According to G0W0 with the Bethe-Salpeter equation (from r²SCAN), RbAuS2 (P4/mbm) (remark: estimated for the indirect exciton, with the direct one at 2.16 eV) has a theoretical optical gap E_opt from G_0W_0 plus the Bethe-Salpeter equation of 1.76 eV.

According to G0W0 with the Wannier-Mott model (from r²SCAN), CdZn₄S₅ (I4̄) (remark: with the binding by the Wannier-Mott model) has a theoretical optical gap E_opt from G_0W_0 plus the Bethe-Salpeter equation of 3.27 eV and a lowest G₀W₀-BSE excitation energy at Q = 0 of 3.27 eV. As measured, CdZn4S5 (alloy, F-43m) has a band gap of 3.25 eV (film, 190 nm, optical absorption).

According to G0W0 with the Bethe-Salpeter equation (from r²SCAN), CaTi₂O₅ (Cmcm) has a theoretical optical gap E_opt from G_0W_0 plus the Bethe-Salpeter equation of 3.82 eV, a lowest G₀W₀-BSE excitation energy at Q = 0 of 3.89 eV and a theoretical Eb of the optical-gap exciton of 0.55 eV.

According to G0W0 with the Wannier-Mott model (from r²SCAN), wurtzite-derived Zn₂PN₃ (remark: estimated for the indirect exciton, with the direct one at 5.10 eV, and with the binding by the Wannier-Mott model) has a theoretical optical gap E_opt from G_0W_0 plus the Bethe-Salpeter equation of 4.26 eV. Experiment gives it an optical gap of 3.7 eV (at an unstated temperature, by diffuse reflectance spectroscopy, on a powder).